With PBEsol+D3, we obtain for BCl3 (P63/m) (at 2 GPa) a min. optical phonon freq. at Γ (imag. as negative) of 69.16 cm^-1. With r²SCAN+SOC, we obtain for bcc Rh a magnetic moment of 0.74 μ_B/atom. Calculations on cubic ZrGe (F-43m) with HISS+SOC (remark: doubtful: it includes the strain energy of another functional's geometry) yield an energy per atom referenced to the Fm-3m structure of 1067 meV per atom. With vdW-DF2, we obtain for D022 VPd₃ a D(E) averaged from about 0.2 eV below to about 0.2 eV above E_F of 0.958 states/eV per atom, a mean carrier speed at the Fermi energy of 2.747 10⁵ m/s, a spin polarization P close to the Fermi level of 45.92 % and a largest single-site spin moment (m_max) of 0.928 Bohr magnetons. Calculations on rhombohedral MgLaAgAu (R3m) with HSE06 hybrid DFT (remark: doubtful: it includes the strain energy of another functional's geometry) yield a ΔH_f of -0.54 eV atom⁻¹. Calculations on orthorhombic CrB₄ (Immm) (-0.8% isotropic strain within the (001) plane) with DFT (PBEsol) yield a D(E) averaged from about 0.2 eV below to about 0.2 eV above E_F of 0.091 states/eV per atom, a total energy per atom referenced to zero strain of 1.976 meV per atom and an average in-plane stress (tensile positive) of -5.625 GPa. With HSE06 hybrid DFT, we obtain for AuBiOTe (Cmme) (at 1.5 GPa) a longest O bond length in the first coordination shell of 2.357 Å and a (V − V_0)/V_0 of -1.845 %. Calculations on Te (P3121) (+1% uniaxial strain along [0001]) with PBEsol+D3(BJ) (remark: doubtful: it relaxed to a cell whose proportions differ from the given one's by over 8%) yield a calculated band gap E_g of 0.00 eV. Experimentally, unstrained Te (P3121) has a band gap of 0.32 eV (300 K, direct). Calculations on tetragonal ordered ZnSe₀.₈Te₀.₂ (I-4m2) (under biaxial strain of +2% in the (100) plane, other dimensions fixed) with r2SCAN meta-GGA yield a total energy per atom referenced to zero strain of 8.301 meV per atom and an average in-plane stress (tensile positive) of 2.667 GPa. With MACE-MPA-0 (machine-learned potential), we obtain for tetragonal RbKAgNbO₄ (I-4) a mean atomic volume of 21.3 Å³/atom. Calculations on triclinic Cd₂Mg₃ZnS₆ (P1) with r²SCAN0 yield a mean atomic volume of 22.8 Å³/atom. Calculations on tetragonal ordered K₀.₅Rb₀.₅HI₂ (I422) with r²SCAN+D3(BJ)-ATM yield a calculated band gap E_g of 4.19 eV. Calculations on tetragonal LaScGa₂ (P4/mmm) ([001] axis strained uniaxially by +1%) with r2SCAN meta-GGA (remark: without LO-TO splitting) yield a highest-frequency Γ mode without LO–TO splitting of 200 cm^-1. With PET-OMAD-S (machine-learned potential), we obtain for trigonal CsRb₂I₃ (P-3m1) a mean atomic volume of 50.7 Å³/atom. Calculations on Rb3Na2I5 (Immm) with r2SCAN meta-GGA yield a m_e* of 0.31 mₑ. Calculations on trigonal Mg₃Mn₃Se₄Te₂ (P3m1) with AM05 (remark: not the ground state) yield a magnetic moment of 1.25 μ_B/atom. With TASK, we obtain for hexagonal BN (under biaxial strain of +2.4% in the (0001) plane, other dimensions fixed) a calculated band gap E_g of 5.70 eV. Experiment gives unstrained BN (hexagonal layered, P63/mmc) a band gap of 6.08 eV (two-photon excitation spectroscopy). Calculations on orthorhombic PtCd₃ (Pmmm) (cell parameters taken from PtAu₃) with r2SCAN meta-GGA yield a D(E) averaged from about 0.2 eV below to about 0.2 eV above E_F of 0.263 states/eV per atom, a mean carrier speed at the Fermi energy of 11.21 10⁵ m/s, an unscreened plasma energy averaged over polarisation directions of 7.889 eV and a ρ × λ (directional average) of 10.20 10⁻¹⁶ Ω m². With r²SCAN+D3(BJ), we obtain for rhombohedral Bi₃SbSe₂Te₄ (R3m) (ε = +1.5% along [1-100], all other strain components zero) a min. optical phonon freq. at Γ (imag. as negative) of 14.01 cm^-1. With PET-OMAD-S (machine-learned potential), we obtain for trigonal PbGeSi₄ (P3m1) a ΔH_f of 0.22 eV atom⁻¹. With DFT (PBEsol), we obtain for Hf3CO2 (I4/mmm) (on the lattice of Hf3CN2) a (ρλ)_c of 6.550 10⁻¹⁶ Ω m². Calculations on cubic CrGa₄ (Im-3m) with DFT (PBEsol) yield a calculated band gap E_g of 0.00 eV. With PET-OMat-S (machine-learned potential), we obtain for orthorhombic AgAlIn₂ (Amm2) (remark: without LO-TO splitting) a highest-frequency Γ mode without LO–TO splitting of 245 cm^-1. With SCAN+rVV10, we obtain for triclinic LuIn₂AuO₆ (P-1) (remark: doubtful) a harmonic mean of the directional hole effective masses of 1.249 mₑ. With r2SCAN meta-GGA, we obtain for rhombohedral ordered Sc₀.₅Ga₀.₅N (R-3m) (at a pressure of 7.5 GPa) a lattice parameter a of 3.087 Å, a unit-cell parameter c of 14.71 Å, a volumetric mass density of 5.857 g cm⁻³, an average nearest-neighbor distance of 2.148 Å, a min. Sc–1NN distance of 2.195 Å and a longest Sc bond length in the first coordination shell of 2.195 Å. Calculations on tetragonal AgMn₂InTe₄ (I-42m) (+1.5% isotropic strain within the (001) plane) with DFT-LDA yield a magnetic moment of 0.00 μ_B/atom. Calculations on rhombohedral CoPdGe₄ (R-3m) (-3% isotropic strain within the (0001) plane) with r2SCAN meta-GGA yield a mean atomic volume of 16.1 Å³/atom. Calculations on φ-AgIn₂ with DFT (PBEsol) yield a D(E) averaged from about 0.2 eV below to about 0.2 eV above E_F of 0.392 states/eV per atom, an unscreened plasma energy averaged over polarisation directions of 8.141 eV, a Drude ħω_p (ab-plane component) of 8.335 eV, an intraband plasma frequency ω_p (E ∥ c) of 7.739 eV, a ρ × λ (directional average) of 9.364 10⁻¹⁶ Ω m² and a basal-plane ρλ of 9.004 10⁻¹⁶ Ω m². With HSE06 hybrid DFT, we obtain for orthorhombic ZnSiO₃ (Amm2) a mean atomic volume of 13.1 Å³/atom. In experiments on ZnSiO3 (C2/c), the volume is 11.05 Å³/atom (diffraction). Calculations on MgZrCu (P4/nmm) with EAM (force field) (remark: doubtful: it relaxed to a cell whose proportions differ from the given one's by over 8%) yield a modulus of rigidity (Hill average) of 27.66 GPa, a polycrystalline Young's modulus (Hill) of 72.22 GPa, an elastic stiffness constant C11 of 79.54 GPa, an elastic stiffness constant C12 of 57.14 GPa, an elastic stiffness constant C13 of 50.76 GPa and an elastic stiffness constant C33 of 80.03 GPa. With DFT (PBEsol), we obtain for trigonal ordered Sc₀.₅Al₀.₅N (P3m1) a mean atomic volume of 12.3 Å³/atom. Calculations on ZrPt2S5Se (P3m1) with vdW-DF3-opt2 yield a ΔH_f of -0.88 eV atom⁻¹.